CsSb (P212121): calculated and measured properties

### Volume
| source | value | notes |
|---|---|---|
| r2SCAN+D3 | 46.7 Å³/atom | calculated |
| r2SCAN+rVV10 | 46.26 Å³/atom | calculated |
| experiment | 46.16 Å³/atom | diffraction |

### Band gap
| source | value | notes |
|---|---|---|
| r2SCAN+rVV10 | 0.81 eV | calculated |
| HSE06 | 1.12 eV | calculated |
| r2SCAN+D3 | 0.83 eV | calculated |
| G0W0 with spin-orbit coupling | 1.42 eV | calculated |
| experiment | 0.8 eV | - |

### Density
| source | value | notes |
|---|---|---|
| r2SCAN+D3 | 4.53 g/cm³ | calculated |
| r2SCAN+rVV10 | 4.57 g/cm³ | calculated |
| experiment | 4.58 g/cm³ | X-ray |